DFT results

Calculations on In3Ga3SSe5 in Cm (+1.5% biaxial strain in the (001) plane) with MS0 yield a computed smallest direct gap of 1.109 eV.

With DFT (r2SCAN), we obtain for Al3B2P5 in Imm2, No. 44 a formation energy of -0.44 eV/atom.

With DFT (PBEsol), we obtain for CdZnSnSe4 in I-4, No. 82 ((001)-plane biaxial strain: +2%, cell clamped out of plane) (remark: without LO-TO splitting) a highest zone-center phonon of 230 cm-1.

Calculations on ordered Na0.5K0.5In0.5Ga0.5F3 in F-43m, No. 216 (+4.5% shear deformation between [001] and [110]) with hybrid DFT (HSE06) (remark: without LO-TO splitting) yield a highest zone-center phonon of 531 cm-1.

With SevenNet-0 (machine-learned potential), we obtain for ZrHf2NbN4 in P4/mmm, No. 123 a volume of 11.7 Å³/atom.

With TASK, we obtain for Au4Al3 in I4/mmm, No. 139 (+3.6% shear deformation between [110] and [001]) a density of states within about 0.2 eV of the Fermi level of 0.128 states/eV per atom.

Calculations on chalcopyrite silver selenogallate (under uniaxial strain of +2.4% in the [110] direction) with PET-OMAD-S+D3(BJ) (machine-learned potential) (remark: without LO-TO splitting) yield a highest zone-center phonon of 249 cm-1. Measurements on unstrained AgGaSe2 (I-42d) find a highest zone-centre phonon of 254.8 cm⁻¹ (Raman scattering).

With rVV10, we obtain for SeTe2 in P1, No. 1 (biaxially strained by +0.5% in the (001) plane) an energy relative to the unstrained cell of 0.372 meV/atom and a mean in-plane stress, positive in tension of 0.375 GPa.